Simulation summary

## CdPbSSe [No. 160], (11-20) facet, 10.4 Å slab
PBEsol results
electron affinity χ: 3.68 eV

## dicalcium stannide [No. 194]
r2SCAN results
formation energy per atom: -0.75 eV per atom

## Al2InN4Sc [No. 8]
PBE results
largest normal-mode wavenumber at the simulation cell's Brillouin-zone center: 673.6 1/cm
E_mix (ref. Sc3InN4 and Al3InN4, both C2/m): 49.59 meV per atom

## Al10C3Ga2 [No. 5]
SevenNet-l3i5 (machine-learned potential) results
B_0: 53 GPa

## Al6VY [No. 107]
PBEsol results
unit-cell edge length a: 3.994 Å
c lattice constant: 16.82 Å
mass per unit volume: 3.734 g cm⁻³
average nearest-neighbor distance: 2.754 Å
shortest nearest-neighbor distance: 2.695 Å

## Ge2N2O [No. 36], (010) facet, 8.8 Å slab
LDA results
remark: doubtful: it includes the strain energy of another functional's geometry
surface formation energy: 1.74 J/m2

## CoFe, (110)-oriented film, thickness of about 10 Å, with substitution of the outermost Fe by Mo
PBEsol results
work function: 4.58 eV

## 1T-TiSe2 [P-3m1], sheet, 3 layers
r2SCAN+rVV10 results
work function: 5.51 eV

## CrMo2N4W [No. 164], (11-20) facet, 5.6 Å slab
LDA results
remark: doubtful
calculated band-gap energy: 0.00 eV

## Ba2O6SnTi [No. 225], neutral O vacancy (V_O), supercell size: 30 atoms, reference: pure elements
r2SCAN results
remark: doubtful: it includes the strain energy of another functional's geometry
E_f: 4.46 eV

## InN [F-43m], (110) surface, 7.1 Å film
BLYP results
calculated lowest direct bandgap: 0.719 eV
expt.: bulk InN (zincblende, F-43m): band gap = 0.61 eV (direct)

## AgIn, (100)-oriented film, around 7 Å in thickness, indices relative to the ordered structure's axes, outermost In exchanged for Sn
PBEsol results
average nearest-neighbor distance: 2.877 Å
thickness between the outermost atoms: 5.150 Å
distance from a substituted site to the nearest host atom in the film: 2.938 Å

## CNb2Sb MAX phase
r2SCAN+SOC results
near-Fermi-level density of states (DOS, window half-width ≈ 0.2 eV): 0.502 states/eV per atom

## HfIn [No. 62], (010) facet, 4.1 Å slab
PBEsol results
average nearest-neighbor distance: 2.862 Å
film thickness measured between the outermost atomic centers: 2.939 Å
shortest nearest-neighbor distance: 2.862 Å

## Sr3CaAl6O13 [R3m]
PBEsol results
electron band mass: 0.45 m0

## 2H-cadmium iodide, atomically thin sheet, layer count 1
LDA results
calculated lowest direct bandgap: 2.496 eV
expt.: CdI2 (P63mc): smallest direct gap = 3.8 eV (at an unstated temperature, by optical reflectivity, on a single crystal)

## BiLi6Sb [No. 166], neutral Li vacancy (V_Li) (next to 1 Bi, 10 Li and 3 Sb), -0.5% equibiaxial strain in (0001) ∥ cubic {111}, supercell size: 32 atoms, pure elemental reservoirs
PET-OMat-S (machine-learned potential) results
E_f: 0.79 eV

## Bi4SSeTe4 [No. 12]
MACE-MPA-0+D3(BJ) (machine-learned potential) results
formation energy per atom: -0.34 eV per atom

## MoSe4W [No. 59]
CHGNet 0.3.0+D3(BJ) (machine-learned potential) results
average volume per atom: 19.9 Å^3/atom

## bismuth sulfide [No. 166]
r2SCAN+rVV10 results
calculated band-gap energy: 0.98 eV
expt.: Bi2S3 (orthorhombic, Pnma): band gap = 1.3 eV

## Cd2S3Se2Zn3 [No. 160], (11-20) facet, 7.9 Å slab
PBEsol results
ionization potential (IP): 5.98 eV

## MoSeTe [No. 8], atomically thin sheet, layer count 1
LDA results
remark: doubtful: it includes the strain energy of another functional's geometry
formation energy per atom: -0.43 eV per atom

## nickel monosilicide [No. 59], (001) facet, 18.7 Å slab
PBE results
remark: doubtful: it includes the strain energy of another functional's geometry
surface formation energy: 1.81 J/m2

## tetragonal silver gallium sulfide, neutral Ag self-interstitial (Ag_i), supercell size: 32 atoms, reference: pure elements
PBEsol+D3(BJ) results
remark: doubtful: it includes the strain energy of another functional's geometry
E_f: 2.04 eV

## silver bifluoride [No. 166], (10-10) facet, 7.8 Å slab
PBE results
ionization potential (IP): 6.11 eV

## In3Ga2AlSb6 [Pm]
SevenNet-0 (machine-learned potential) results
formation energy per atom: -0.13 eV per atom

## hexagonal tungsten disilicide [No. 180], (0001) facet, 11.0 Å slab
revTPSS results
work function: 4.28 eV
expt.: WSi2 (I4/mmm): work function = 4.62 eV

## α-titanium [No. 194], (10-10) facet, 12.7 Å slab
PBE results
average nearest-neighbor distance: 2.848 Å
film thickness measured between the outermost atomic centers: 10.83 Å
shortest nearest-neighbor distance: 2.830 Å

## boron phosphide [No. 194], atomically thin sheet, 2 monolayers
LDA results
energy of cleavage: 0.17 J/m2

## AlInN3Sc [No. 156], C incorporated on the N sublattice (C_N) (site 5 of 6), 1 in every 24 substituted
SevenNet-0+D3(BJ) (machine-learned potential) results
substitution energy E_sub: 3.55 eV

## SSe7 [No. 139]
PBE results
average volume per atom: 22.0 Å^3/atom

## Co2FePd2 [No. 12]
EAM (force field) results
shear modulus (VRH average): 50.05 GPa
Hill Young's modulus E_H: 137.4 GPa
Poisson's ratio (Hill): 0.372
isotropic aggregate V_P: 4.961 km s⁻¹
transverse elastic wave velocity in the polycrystal: 2.237 km s⁻¹
θ_D from the mean sound velocity: 320.8 K